DFT results

According to DFT-PBE, HfWO5 in No. 6 ((100) in-plane biaxial strain of +3%) has a mean biaxial stress (tension positive) of 5.585 GPa. According to MEAM (force field), PdNi in No. 166 ((0001) in-plane biaxial strain of +1%) has a ΔE vs. the undeformed cell of 2.626 meV per atom and a mean biaxial stress (tension positive) of 3.091 GPa. At the PW91 level, ScIn3O6 in Cm (on the lattice of ScGa3O6) shows an orientationally averaged effective hole mass (harmonic average) of 1.592 mₑ. According to DFT-PBEsol, GaInPSb in C2/m has an average DOS within approximately ±0.2 eV of the Fermi level of 0.384 states/eV per atom and a mean carrier speed at the Fermi energy of 10.39 10⁵ m/s. At the PET-OMat-S+D3(BJ) (machine-learned potential) level, vacancy-ordered double perovskite Cs2TiCl6 (sheared by +2.25% between the [110] and [001] axes) shows a ΔE vs. the undeformed cell of 0.334 meV per atom and a shear stress component of 0.160 GPa. At the DFT-PBE level, Na3Cl2Br in No. 139 ((110) in-plane biaxial strain of +1%) shows a computed Eg^dir of 4.519 eV. At the PET-OMat-S (machine-learned potential) level, CdHgCu2S4 in No. 156 shows an average volume per atom of 21.7 Å3/atom. In the lab, Si3N4 (P63/m) shows a volume of 10.39 Å³/atom (200 K, diffraction). At the PET-OMAD-S (machine-learned potential) level, beta-Si3N4 (starting from the P63/m structure) shows an average volume per atom of 10.5 Å3/atom. According to vdW-DF, Pb3ZrSn2O9 in No. 25 has an average electron effective mass of 0.36 mₑ. At the DFT-PBE level, NaAgClI in No. 123 shows a computed Eg^dir of 2.691 eV. At the DFT-PBEsol level, YAlN2 in No. 46 (remark: doubtful: it includes the strain energy of another functional's geometry) shows a formation energy of -1.28 eV atom⁻¹. At the DFT-PBEsol level, Cd6S3SeTe2 in No. 156 (remark: doubtful) shows a c44 of 12.13 GPa, a VRH Poisson's ratio of 0.390, a speed of sound (longitudinal, polycrystalline) of 3.525 km/s, a polycrystalline shear wave velocity of 1.499 km/s and a Debye temperature from elastic constants of 165.5 K. Experimentally, Cd0.5Zn0.5S0.5Se0.5 (wurtzite, P63mc) has a band gap of 2.43 eV (film, 300 K, optical transmission). At the DFT-PBE level, CdZnSSe in No. 25 ((001) in-plane biaxial strain of +0.8%) shows a computed E_gap of 0.89 eV. Experimentally, unstrained FeCO3 (R-3c) has a volume of 9.75 Å³/atom (diffraction). At the DFT-PBEsol level, calcite-type FeCO3 (under uniaxial strain of +1.5% in the [1-100] direction) shows an average volume per atom of 9.4 Å3/atom. Experimentally, HgS (F-43m) has an optical gap of 0.54 eV (film, absorption edge from transmission and reflection). According to AM05+SOC, β-HgS in F-43m (remark: doubtful: the gap is so narrow that the bands may be crossed or inverted) has a computed Eg^dir of 0.097 eV. At the WC level, a two-dimensional structure of Bi2S3 (biaxially strained in plane by +1%) shows an orientationally averaged effective hole mass (harmonic average) of 0.994 mₑ. Measurements on unstrained MgAg (CsCl type (B2), Pm-3m) find a = 3.287 Å. Measurements on unstrained MgAg (beta', Pm-3m) find a density of 6.111 g/cm³ (single crystal, 77 K). At the DFT-PBEsol level, β′-MgAg ((111) in-plane biaxial strain of +1.5%) shows an a-axis lattice constant of 3.310 Å, a mass density of 6.052 g cm⁻³, a mean NN distance of 2.828 Å, a shortest Mg–X distance (X in the first shell) of 2.828 Å, a largest Mg–ligand distance in the first coordination shell of 2.879 Å and a (111) out-of-plane strain of -0.518 %. In the lab, CdS (F-43m) shows a formation enthalpy of -148 kJ/mol, or -0.765 eV per atom (give or take 0.022, at 298 K, by oxide melt solution calorimetry). At the DFT-r2SCAN level, zinc-blende CdS in No. 216 shows a formation energy of -0.80 eV atom⁻¹. At the HSEsol level, Nb2TaVO8 in Cmm2 (remark: not the ground state) shows a magnetization M of 0.33 Bohr magnetons per atom. At the MACE-MPA-0 (machine-learned potential) level, a sheet of SrZrTe6 (+3.6% biaxial strain in its plane) shows a ΔE vs. the undeformed cell of 24.67 meV per atom and a mean in-plane 2D stress (positive = tensile) of 4.242 N/m. According to DFT-PBEsol, In4NPAs2 in No. 8 ((001) in-plane biaxial strain of +1.6%) has a computed E_gap of 0.00 eV. When Sb (R-3m) is measured, the volume is 30.21 Å³/atom (299 K, diffraction). According to DFT-PBEsol, rhombohedral Sb has an average volume per atom of 29.8 Å3/atom. According to AM05, TiRuO4 in No. 113 (under uniaxial strain of -0.5% in the [001] direction) has an average DOS within approximately ±0.4 eV of the Fermi level of 0.523 states/eV per atom. At the LAK level, LuNbO4 in No. 115 shows a computed Eg^dir of 2.347 eV.